Calculated properties

Compound, Space group, System, Functional, Volume [Å³ per atom], experiment
PbSe2 (lead diselenide), Pa-3, -1.2% biaxial strain in the (111) plane, DFT-PBEsol, 30, -
Ru3As2, P-3m1, -, DFT-PBEsol, 15, -
W3Si2Ge4, C2, -, SevenNet-0 (machine-learned potential), 15, -
Fe2PtPd, P4/mmm, +2.4% biaxial strain in the (001) plane, SevenNet-l3i5 (machine-learned potential), 14, -
LuSbTe, I4/mmm, -, CAM-B3LYP+SOC, 28, -
Mg2Zn4Se3S2Te, P1, -, DFT-HSE06, 24, -
BaZrN2, P4/nmm, -, PET-OMAD-S (machine-learned potential), 18, -
TiSe2 (titanium diselenide), P63mc, +0.8% biaxial strain in the (0001) plane, optB88-vdW, 23, unstrained TiSe2 (P-3m1): volume = 21.60 Å³/atom (diffraction)
ordered Zn0.5Hg0.5Se, Cmmm, -, Stillinger-Weber (force field), 28, -
IrCoGeSi, Pmn21, -, r2SCAN+rVV10, 13, -
ordered In0.25Ga0.25Al0.5P0.5Sb0.5, P2, +2.4% biaxial strain in the (001) plane, DFT-HSE06, 26, -
Na2CsNbO4, I-42m, -1% biaxial strain in the (001) plane, PET-OMAD-S (machine-learned potential), 18, -
VW, Fd-3m, -, DFT (LDA), 14, -
Ta (tantalum metal), Im-3m, -1% biaxial strain in the (111) plane, DFT-r2SCAN, 18, unstrained Ta (Im-3m): volume = 18.01 Å³/atom (diffraction)
monoclinic nitrogen dioxide, -, -, PET-MAD-S 1.6+D3(BJ) (machine-learned potential), 13, "volume = 13.54 Å³/atom (228 K, diffraction)"
AlB2-type vanadium diboride, P6/mmm, +3% uniaxial strain along [0001], DFT-HSE06, 8, unstrained VB2 (P6/mmm): volume = 7.82 Å³/atom (diffraction)
Ag2HgGeS2Te2, C2, -3% uniaxial strain along [010], DFT-r2SCAN, 27, -
CaHe2ZrF6, Fm-3m, -, DFT-r2SCAN, 16, -
VGe, Cm, at 3 GPa, DFT-PBEsol, 15, -
Hf2Si (dihafnium silicide), I4/mcm, -, DFT (LDA), 18, -
Ca2ZnAl6, C2/m, -, DFT-HSE06, 20, -
rock-salt hafnium monocarbide, Fm-3m, +1.5% uniaxial strain along [110], DFT-HSE06, 13, -
LiTaSe3, R3c, -, DFT-HSE06, 22, -
rhombohedral BaBiO3, R-3, +2.25% biaxial strain in the (11-20) plane, DFT-PBEsol, 17, unstrained BaBiO3 (R-3): volume = 16.52 Å³/atom (diffraction)
ordered SnS1.5Te0.5, P-3m1, -, HSE06+D3(BJ), 24, -
Sc2Zn2Sn, Cmmm, -, HSE03, 19, -
Zr2VAl3, R-3m, -1.2% uniaxial strain along [0001], DFT-PBEsol, 17, -
SnGe5S2Te4, Cm, -, DFT-HSE06, 26, -
LaPdNiZn, R3m, -, vdW-DF, 20, -
Mg3Sc4Hf, P4/mmm, -, PET-OMat-S (machine-learned potential), 24, -
Ti2Nb2SeS, Imma, -, rVV10, 19, -
CaCoGeSi2, I4mm, -, DFT (LDA), 16, -